Calculated properties

r2SCAN+D4 run on D023 HfAl3 [I4/mmm] finished: average volume per atom = 17 Å3/atom
revTPSS run on beta-B2HfO5 finished: heat of formation = -2.8 eV per atom
RPBE run on gamma-CuTi-type AgTi finished: heat of formation = -0.1 eV per atom; vs observed: formation enthalpy -3.199 kJ/mol (powder, direct synthesis calorimetry)
G0W0@r2SCAN run on cubic perovskite BZO, r²SCAN-relaxed geometry finished: calculated minimum direct band gap = 5.47 eV; vs observed: smallest direct gap 5.3 eV (cubic perovskite, Γ-Γ)
CAM-B3LYP run on tetraindium tritelluride (In4Te3) [No. 58], geometry: r2SCAN-rVV10 finished: calculated E_gap = 2.5 eV; vs observed: band gap 0.46 eV
AM05 run on Gd5Si3 [No. 193] finished: heat of formation = -0.7 eV per atom
RPBE run on CdMg3 [No. 194] finished: heat of formation = -0.1 eV per atom; vs observed: formation enthalpy -22.6 kJ/mol for CdMg3 (298 K)
PBE0 run on ilmenite NiTiO3 [R-3] finished: length of lattice vector a = 5.021 Å, lattice constant c = 13.784 Å; vs observed: a = 5.028, c = 13.767 Å (single crystal, 100 K, single-crystal X-ray diffraction)